Calculations on zirconium diselenide (R-3m, No. 166) (+0.75% biaxial strain in the (0001) plane) with r²SCAN+D3(BJ) yield an atomic volume of 26.5 Å^3/atom.
Calculations on the Nb-Mo compound Nb7Mo (P4/mmm, No. 123) with DFT (PBEsol) yield an atomic volume of 17.2 Å^3/atom.
With DFT (PBEsol), we obtain for Ga3N2As (P3m1, No. 156) an atomic volume of 14.6 Å^3/atom.
With DFT (r2SCAN), we obtain for Al2PAs (C2/m, No. 12) an atomic volume of 22.4 Å^3/atom.
Calculations on AgCuGa2S2Te2 (C2, No. 5) with SevenNet-l3i5 (machine-learned potential) yield an atomic volume of 25.0 Å^3/atom.
With PET-OMAD-S (machine-learned potential), we obtain for strontium calcium sulfide (SrCa2S3) (P-3m1, No. 164) an atomic volume of 23.7 Å^3/atom.
Calculations on Cu3Au-type Pt3Ge with DFT (PBEsol) yield an atomic volume of 15.0 Å^3/atom.
With DFT (r2SCAN), we obtain for In2GeTe (I-42d, No. 122) (-1.6% biaxial strain in the (001) plane) an atomic volume of 32.2 Å^3/atom.
Calculations on rubidium sodium phosphide (RbNa2P) (R-3m, No. 166) with DFT (PBEsol) yield an atomic volume of 28.8 Å^3/atom.
With PET-MAD-S 1.6 (machine-learned potential), we obtain for In4NAs2P (P3m1, No. 156) an atomic volume of 24.2 Å^3/atom.
With r²SCAN+D3(BJ), we obtain for HfPt3S3Se5 (Pm) an atomic volume of 21.7 Å^3/atom.
Calculations on barium scandium oxide (Ba3Sc4O9) (R-3m, No. 166) with SevenNet-l3i5 (machine-learned potential) yield an atomic volume of 14.8 Å^3/atom.
Calculations on c-boron phosphide with AFQMC yield an atomic volume of 11.6 Å^3/atom. Experimentally, BP (F-43m) has a volume of 11.77 Å³/atom (diffraction).
Calculations on MoW5Ru2C2N2 (C2) with DFT (PBEsol) yield an atomic volume of 11.9 Å^3/atom.
With DFT (r2SCAN), we obtain for NaRhS2 (P-3m1) an atomic volume of 17.8 Å^3/atom.
Calculations on the Nb-Mo compound NbMo (Imma, No. 74) with PET-OMAD-S (machine-learned potential) yield an atomic volume of 16.3 Å^3/atom.